| Compound | Symmetry | Case | Method | Remark | Result | lab value |
|---|---|---|---|---|---|---|
| Mo2NiRu | Cmmm, orthorhombic | - | LDA | doubtful: it includes the strain energy of another functional's geometry | formation energy per atom 0.04 eV per atom | - |
| TiSnO4 | I-4m2 | 1 + 1 superlattice | r²SCAN | - | volume 12.7 Å3/atom | - |
| Cd2HgS2Se | Cm | - | HLE16 | - | calculated band-gap energy 1.55 eV | - |
| Ag2Ga2S3Se | C2 | - | HISS | - | calculated minimum direct band gap 2.635 eV | - |
| ZnPd2In | Fm-3m | - | r²SCAN | without LO-TO splitting | highest Γ-point phonon frequency 172 cm^-1 | - |
| AsC2Hf4Sb | P-6m2, hexagonal | - | GGA-PBEsol | - | room-temperature resistivity 35.1 μΩ cm | - |
| Ba2MoO4 | I4/mmm | - | r²SCAN | - | formation energy per atom -2.67 eV per atom | - |
| Ba6SSe3Te2 | C2/m | - | PET-OMAD-S+D3(BJ) (machine-learned potential) | - | formation energy per atom -1.97 eV per atom | - |
| PdS2Ta | R-3m, rhombohedral | - | GGA-PBEsol | - | elastic tensor component C13 88.37 GPa; elastic tensor component C33 454.5 GPa; elastic tensor component C44 24.49 GPa; ħω_p (directional average) 3.617 eV; Drude plasma frequency for light polarized in the basal plane 4.108 eV; c-axis Drude plasma frequency 2.344 eV | - |
| BaScCu2Ge2 | P-3m1 | - | HSE12+SOC | - | calculated band-gap energy 0.00 eV | - |
| CuNi4Rh3 | P4/mmm, tetragonal | same cell size and shape as Rh3CuAl4 | rev-vdW-DF2 | - | magnetic moment 0.18 μB/atom | - |
| ordered Hg0.5Cd0.5Te | Pmc21, orthorhombic | - | r²SCAN | - | theoretical density 6.662 g/cc; mean NN distance 2.839 Å; a-axis length 4.641 Å; lattice constant b 8.020 Å; c-axis lattice parameter 7.610 Å; average distance from the Hg site to its 4 nearest neighbors 2.848 Å | - |
| Ga3Mg2SiY6 | I4mm, tetragonal | (001)-plane biaxial strain: -2.4% | r²SCAN | without LO-TO splitting | highest Γ-point phonon frequency 245 cm^-1 | - |
| antiperovskite Co3CuN | - | - | PET-OMat-S (machine-learned potential) | - | Hill-averaged shear modulus GH 85.38 GPa; E_VRH 221.6 GPa; elastic tensor component C11 334.2 GPa; elastic tensor component C12 107.0 GPa; elastic tensor component C44 70.42 GPa; Poisson's ratio νH in the Hill approximation 0.298 | - |
| Ge2SSn2Te3 | R3m, rhombohedral | (0001)-plane biaxial strain: +1.5% | GGA-PBEsol | - | softest optical mode frequency at q = 0 (negative if unstable) 26.92 cm^-1 | - |
| MoNb3W4 | Cm, monoclinic | (001)-plane biaxial strain: +1.5% | r²SCAN | - | DOS within ~0.2 eV of EF 0.486 states/eV per atom; elastic strain energy 8.922 meV/atom; mean in-plane stress (negative in compression) 5.615 GPa | - |
| Ge3S5Se | Cm, monoclinic | - | rVV10 | without LO-TO splitting | highest Γ-point phonon frequency 350 cm^-1 | - |
| ordered ScAl0.5In0.5 | Fm-3m, cubic | - | BEEF-vdW | - | softest optical mode frequency at q = 0 (negative if unstable) 169.6 cm^-1 | - |
| Bi2CsKO5 | P1, triclinic | - | GGA-PBEsol | - | formation energy per atom -1.25 eV per atom | - |
| C4GePb2Si3 | I-4m2, tetragonal | - | TM | - | formation energy per atom 0.67 eV per atom | - |
| Co2GeMn | Fm-3m, cubic | - | HSE | - | magnetic moment 1.38 μB/atom | net moment 1.25 μB/atom (at 5 K, by SQUID magnetometry, on a polycrystal) |
| CuNi | Pm-3m, cubic | same cell size and shape as PdCu | r²SCAN | - | DOS within ~0.2 eV of EF 1.129 states/eV per atom; average vF 3.099 10⁵ m/s; spin polarization around the Fermi energy -65.60 %; maximum spin magnetic moment on a single atom 0.561 μB | - |
| Sc4Si3Ge | Cm | - | rSCAN | - | DOS within ~0.4 eV of EF 0.490 states/eV per atom | - |
| ordered Sn0.25Si0.75 | R3m, rhombohedral | same cell size and shape as GeSi3 | GGA-PBEsol | without LO-TO splitting | highest Γ-point phonon frequency 528 cm^-1 | - |